DFT results

At the r2SCAN level, Mg5AuGa4 in P4/mmm shows an electrons per atom (filled shells, Au 5d) of 9.8, a band centre from the Fermi level (filled shells, Au 5d) of -5.20 eV, an electrons per atom (filled shells, Ga 4s) of 1.6, a band centre from the Fermi level (filled shells, Ga 4s) of -5.98 eV, an electrons per atom (filled shells, Ga 4p) of 2.8 and a band centre from the Fermi level (filled shells, Ga 4p) of -3.08 eV.
According to r2SCAN, the 121Sb Mössbauer spectrum of Mg2TaNi3Sb3 in Cc has a mean isomer shift against InSb of 2.51 mm/s.
At the HSE06 level, Tl3Cu2Br7 in I4/mmm shows a calculated band gap of 0.00 eV.
According to r2SCAN+rVV10, Hg2TcO2F4 in C2/m has a hole mass (along b) of 1.6 m_e, a hole mass (along a) of 4.2 m_e and a hole mass (normal to the ab plane) of 7.9 m_e.
According to r2SCAN, Zr8FeRh3 in C222 has a states at the Fermi level per eV per atom of its element (Zr 4d) of 1.25, a states at the Fermi level per eV per atom of its element (Fe 3d) of 0.93 and a states at the Fermi level per eV per atom of its element (Rh 4d) of 0.39.
According to r2SCAN+rVV10, AuBi3 in P2_1/m has a shear modulus of 13.7 GPa, a Young's modulus of 37.7 GPa, a Poisson ratio of 0.38, a density of 12 g/cm³, a hydrostatic bulk modulus of 51.0 GPa and a universal anisotropy index of 1.9.
At the r2SCAN+SOC level, Ca2PbUO6 in R3 shows a valence spin splitting of 96 meV, a valence spin splitting coefficient α of 0.34 eV Å and a conduction spin splitting of 66 meV.
According to r2SCAN, TaPd8Al2 in C2/m has a volume of 14.8 Å³/atom.
As measured, YBO2Se (Cmc21) has a band gap of 3.45 eV (optical). According to HSE06, YBO2Se in Cmc2_1 has a calculated least direct gap of 3.85 eV and a calculated band gap with spin-orbit coupling of 3.23 eV.
According to r2SCAN, YMgPd4Ga2 in R-3m has an interband ε2 (3 eV) of 7.4 and an interband ε2 (5 eV) of 6.9.
At the r2SCAN level, Ag2OF2 in C2/m shows an electron density of states mass of 2.3 m_e, an effective density of conduction states at 300 K of 8.9e+19 per cm³, a distance to the next conduction band of its spin of 0.26 eV, a hole mass of 1.5 m_e, a hole density of states mass of 5.7 m_e and an effective density of valence states at 300 K of 3.4e+20 per cm³.
At the r2SCAN+U level, Ag2CuF4 in Cmmm shows a magnetisation of 0.13 T.
At the r2SCAN+rVV10 level, NaTlCl2 in R-3m shows a field gradient Vzz (Cl) of 0.91 ×10²¹ V/m², a field gradient's asymmetry (Cl) of 0.00, a quadrupole coupling size (Cl) of 1.80 MHz and a highest NQR line (Cl) of 0.898 MHz.
According to r2SCAN+rVV10, antiperovskite Nd3PbN (remark: metallic, and in good metals electrons carry most of the heat) has a bulk over shear modulus of 1.61, a longitudinal sound speed of 4.22 km/s, a transverse sound speed of 2.46 km/s, a mean sound speed of 2.73 km/s, a Debye temperature of 278 K and a minimum lattice thermal conductivity of 0.60 W/(m K).
According to r2SCAN, Au2HfIn in P4/mmm has a unscreened plasma energy of free electrons of 5.67 eV, a least unscreened plasma energy over polarisations of 4.90 eV, a lowest plasmon of 12.14 eV, a plasmonic quality −ε1/ε2 at 633 nm of 0.29, a sunlight absorbed by an opaque piece of 36 % and a daylight through a 10 nm film of 25 %.
According to r2SCAN+rVV10, PbInClF2 in P2_1/m has an energy of formation of -1.91 eV/atom.